DFT results

DFT (r2SCAN) gives BeP2O6 (beryllium metaphosphate) in I-42d a volume of 12 Å³ per atom. Measurements on BeP2O6 (P21/c) find a volume of 11.51 Å³/atom (diffraction).

DFT (r2SCAN) predicts that GdMg4Pt3 in Immm has a volume of 19 Å³ per atom.